Pb2La2S3OCl2 (No. 6) by SevenNet-0+D3(BJ) (machine-learned potential) (remark: doubtful: the cell and its end members may not have kept one structure) -> mixing enthalpy with respect to P21/m LaPbO2Cl and P21/m LaPbS2Cl 3.444 meV per atom
ThZnN2 (No. 59) by r2SCAN -> volume 15.5 Å³ per atom
Fe3Co4Ge (P4/mmm), at 2 GPa by rev-vdW-DF2 -> magnetic moment per atom 1.78 μ_B/atom
Ag4Mg2La (No. 139) by r2SCAN -> ab-plane electron-phonon resistivity at 300 K 20.67 μΩ cm, phonon-induced electrical resistivity in the c direction at 300 K 17.66 μΩ cm, electron-phonon coupling constant λ 0.418, electronic mean free path ℓ at 300 K 7.480 nm
Ca2Ba2SiGeS8 (No. 6) by GW (G0W0 from r2SCAN) -> computed lowest direct band-gap energy E_dir 4.460 eV
Na4CsH5 (No. 12) by PBEsol -> transverse elastic wave velocity in the polycrystal 2.392 km/s, elastic Debye temperature θD 299.6 K
TiSiO4 (I41/a) by PBEsol -> lowest zone-centre optic mode frequency (negative when imaginary) 223.0 cm-1, average high-frequency dielectric constant 6.163, long-wavelength refractive index n∞ averaged over polarisation directions 2.483, birefringence Δn (ne − no) -0.040
CaAgAsS4 (No. 82) by AM05 -> volume 25.2 Å³ per atom
Tl2LaAcSe3S (No. 6) by r2SCAN -> direction-averaged hole mass mh (harmonic mean) 0.375 m0, highest zone-center phonon frequency of the computed cell 205.4 cm-1, mixing enthalpy with respect to P2/m AcLaTl2Se4 and P2/m AcLaTl2S4 2.885 meV per atom
Li4OBrI (I4mm) by HSE06 -> density 3.483 g/cc, mean nearest-neighbour distance 2.173 Å, a-axis lattice constant 3.976 Å, c 15.12 Å, average distance from the Li site to its first coordination shell 1.946 Å
Ag2SiSe3 (No. 15) by HISS -> computed electronic band gap 1.52 eV
VTa2 (P-3m1) by PBEsol -> ab-plane ρ × λ 5.535 10⁻¹⁶ Ω m², ρ × λ parallel to the c axis 4.745 10⁻¹⁶ Ω m²
Zn3MgS4 (No. 156) by HSE06 -> computed electronic band gap 3.47 eV; vs experiment: Zn0.75Mg0.25S (alloy, P63mc): band gap = 3.95 eV (film, 300 K, optical transmission)
Sr6Te4SSe (No. 12) by PBEsol -> volume 33.4 Å³ per atom
Ca2GeO4 (No. 55), constrained to the Ca2SnO4 lattice by mBJ -> computed electronic band gap 4.34 eV
ZnCo4Mn3 (No. 166) by HSE06 (remark: doubtful) -> enthalpy of formation -0.08 eV/atom